When the (11-20) surface of PtCoOSe (R3m) (7.9 Å film) is calculated with GGA-PBE, the calculated band gap is 0.00 eV.
We ran HSE06@PBE on a (11-20)-oriented surface of wurtzite InP (6.3 Å film) and found that its calculated band gap is 1.90 eV. Experimentally, InP (P63mc) has a band gap of 1.42 eV (nanostructure, 300 K, photoluminescence).
When La2BiAlO6 (R-3) is calculated with B3LYP, the calculated band gap is 3.46 eV.
We ran optB88-vdW on an atomically thin sheet of ZrPtS2Se2 (Pm) (1 layer) and found that its calculated band gap is 0.52 eV.
We ran r2SCAN+D3(BJ)+SOC on Sb6SSe4Te4 (Cm) (remark: doubtful: the gap is so narrow that the bands may be crossed or inverted) and found that its calculated band gap is 0.14 eV.
We ran r2SCAN+rVV10 on a sheet of TaS2 (R-3m) (5 layers) and found that its calculated band gap is 0.00 eV.
We ran GGA-PBE on a (001)-oriented slab of ZnSnO3 (about 12 Å thick, with Se for the outermost O) and found that its calculated band gap is 0.00 eV.
When the (111) surface of Cu2O (Pn-3m) (4.9 Å film) is calculated with GGA-PBEsol, the calculated band gap is 0.78 eV. In the lab, bulk Cu2O (Pn-3m) shows a band gap of 2.0 eV (bulk).